Simulation summary

rhombohedral CdGa₄P₄S [R3m] / PET-MAD-S 1.6 (machine-learned potential) / ΔEf -0.56 eV atom⁻¹
rhombohedral KN₃ [R-3m] / DFT-HSE06 / volume per atom 20.9 Å3/atom [measured: KN3 (I4/mcm): volume 16.62 Å³/atom (diffraction)]
orthorhombic RbPtH₂ [Cmcm] / r2SCAN+D3(BJ) (remark: doubtful: the k-mesh, or the interpolation on it, may be too coarse) / DOS within ~0.2 eV of EF 0.108 states/eV per atom
hexagonal ZrN [P-62m] / DFT (LDA) / volume per atom 12.7 Å3/atom [measured: ZrN (Fm-3m): volume 11.99 Å³/atom (diffraction)]
orthorhombic Sr₂Y₂AgAuSe₆ [Amm2] / DFT-HSE06 / volume per atom 25.6 Å3/atom
orthorhombic Mo₅Ir [Cmmm] / DFT-r2SCAN (remark: without LO-TO splitting) / ω_max(Γ) 255 cm⁻¹
hexagonal Nb₄B₂SnSb [P-6m2], keeping the Nb₄B₂SnAs lattice / HISS / DOS within ~0.2 eV of EF 0.225 states/eV per atom
orthorhombic Ti₆Nb₂VZn₃ [Cmmm] / DFT-PBEsol / ΔEf -0.10 eV atom⁻¹
monoclinic Li₂PtO₃ [C2/m] / DFT-r2SCAN / lowest zone-center optical phonon frequency (negative if imaginary) 153.4 cm⁻¹ / ⟨ε∞⟩ 5.042 / orientationally averaged refractive index in the long-wavelength limit 2.245
orthorhombic Ta₃V₂W [Cmmm] / optB88-vdW / DOS within ~0.2 eV of EF 1.342 states/eV per atom
rhombohedral ZnSiO₃ [R3c] / PBEsol+U / average electron effective mass 0.33 m_e
CuSiO3 [Pmma] / DFT-r2SCAN (remark: not the ground state) / net spin moment 0.20 Bohr magnetons per atom
monoclinic Ga₂Zn [C2/m] / DFT (LDA) (remark: doubtful) / mean Fermi velocity ⟨vF⟩ 13.23 10⁵ m/s
SnW2Se6 [C2/m] / DFT (LDA) / volume per atom 21.7 Å3/atom
La2O2Te [I4/mmm], +0.75% uniaxial strain along [110] / DFT-r2SCAN / cell parameter a 4.140 Å / c-axis lattice parameter 13.12 Å / density ρ 6.462 g/cm3 / mean nearest-neighbour (NN) spacing 2.627 Å / shortest center-to-vertex distance in the Te coordination polyhedron 3.586 Å / longest Te bond length in the first coordination shell 4.467 Å [measured: unstrained La2O2Te (I4/mmm): a = 4.113, c = 13.08 Å (diffraction)]
cubic Ba₂ZrHfO₆ [Fm-3m] / DFT-HSE06 / calculated Eg^dir 4.917 eV